Crystal & Symmetry & System & Method & Result & observed \\
\hline
ZrCuGa & P63/mmc & - & HSE06 & electronic density of states near the Fermi level (within about 0.4 eV) 0.537 states/eV per atom & - \\
Cr2TiTe4 & C2/m & - & PBEsol & electronic density of states near the Fermi level (within about 0.4 eV) 0.630 states/eV per atom; spin polarisation near the Fermi level 28.89 %; largest single-site spin moment (m_max) 3.029 μB & - \\
PdCuTe₂Se₂ & P2/m, monoclinic & 3 + 3 superlattice & r2SCAN & calculated density 7.345 g/cm^3; average nearest-neighbor distance 2.555 Å; lattice parameter along the a axis 5.022 Å; length of lattice vector b 11.60 Å; unit-cell parameter c 6.801 Å; interaxial angle β in the conventional cell 93.18 ° & - \\
Nb₂Pd₃Pt₃ & Pmmn, orthorhombic & 2 + 2 superlattice & r²SCAN+D3(BJ) & electronic density of states near the Fermi level (within about 0.4 eV) 0.478 states/eV per atom & - \\
NbIrSi & F-43m, cubic & - & MS-B86bl & conduction-band effective mass 0.22 m_e & - \\
HfPdSi & Pnma & - & HISS & average volume per atom 15.9 Å^3/atom & volume = 16.05 Å³/atom (diffraction) \\
Ca₂MgGa₇ & P-4m2, tetragonal & - & r2SCAN & calculated density 4.874 g/cm^3; average nearest-neighbor distance 2.682 Å; lattice parameter along the a axis 4.288 Å; unit-cell parameter c 10.98 Å; average distance between Ca and its 16 nearest neighbours 3.377 Å & - \\
SrCaMgPAs & Cmc2₁, orthorhombic & - & MACE-MPA-0 (machine-learned potential) & average volume per atom 25.8 Å^3/atom & - \\
ordered IrSi₀.₅Ge₀.₅P & Pm, monoclinic & 2 + 2 superlattice & PBEsol & average volume per atom 15.3 Å^3/atom & - \\
Fe3Co4Cu & P4/mmm & - & MACE-MPA-0 (machine-learned potential) & average volume per atom 11.7 Å^3/atom & - \\
Sc₄Ir₂CoNi & R-3m, rhombohedral & 2 + 2 superlattice & r2SCAN & average volume per atom 16.0 Å^3/atom & - \\
bismuth indate & P6₃/mmc, hexagonal & - & PBEsol & conduction-band effective mass 0.42 m_e & - \\